## FeSi-type ruthenium monosilicide, -1.5% [111] uniaxial strain
PBEsol results
volume per atom: 13 Å³/atom

## face-centered cubic copper
WC results
DOS within ~0.2 eV of E_F: 0.309 states/eV per atom
avg. Fermi velocity v_F: 10.73 10⁵ m/s

## Li2PdSe2 [Immm]
r2SCAN results
remark: without LO-TO splitting
top zone-centre optical mode: 421 cm^-1

## cubic manganomanganic oxide
SevenNet-0 (machine-learned potential) results
remark: without LO-TO splitting
top zone-centre optical mode: 472 cm^-1
experiment: Mn3O4 (tetragonal spinel, I41/amd): highest zone-centre phonon = 660 cm⁻¹ (single crystal, 300 K, Raman scattering)

## NaLiMn2O4 [No. 10]
MACE-MPA-0 (machine-learned potential) results
min. optical phonon freq. at Γ (imag. as negative): 88.45 cm^-1

## Ta3W2C5 [No. 71], -0.5% (001) biaxial strain
MACE-MPA-0 (machine-learned potential) results
volume per atom: 11 Å³/atom

## PbHgTe2 [No. 166], at 1 GPa
vdW-DF-cx results
DOS within ~0.2 eV of E_F: 0.302 states/eV per atom
avg. Fermi velocity v_F: 6.316 10⁵ m/s

## L12 VPd3
SCAN results
remark: not the ground state
DOS within ~0.2 eV of E_F: 0.772 states/eV per atom
avg. Fermi velocity v_F: 3.062 10⁵ m/s
spin polarization near E_F: 57.66 %
largest local spin magnetic moment μ_spin: 1.580 μB

## SnPtS4 [No. 10], -2% (001) biaxial strain
PBE+D3(BJ) results
remark: doubtful
effective mass of electrons: 0.38 m₀

## ordered Ta0.25Nb0.75O2 [No. 65]
PBE results
lattice parameter a: 7.013 Å
unit-cell parameter b: 7.022 Å
unit cell dimension c: 5.841 Å
ρ: 6.786 g/cm^3
average distance from each atom to its closest neighbor: 2.029 Å

## Ta3VO10 [No. 6], +0.8% (001) biaxial strain
r2SCAN results
remark: doubtful
effective mass of electrons: 2.68 m₀

## Cs4CrSbO5 [No. 8]
r2SCAN results
calculated k-mesh bandgap (can be wider than the actual bandgap, values under 0.1 eV given as 0): 1.09 eV

## HfWO5 [No. 26]
PBEsol results
remark: doubtful
hole effective mass (harmonic mean over directions): 3.158 m₀

## LaAgPbSb [No. 129]
PET-OMAD-S (machine-learned potential) results
volume per atom: 26 Å³/atom

## HfIr3Rh3As4 [No. 38]
PBE results
d_max from Ir to its first coordination shell: 2.955 Å

## MgZn2 [No. 12]
PBE results
minimum pair distance r_min around Zn sites: 2.698 Å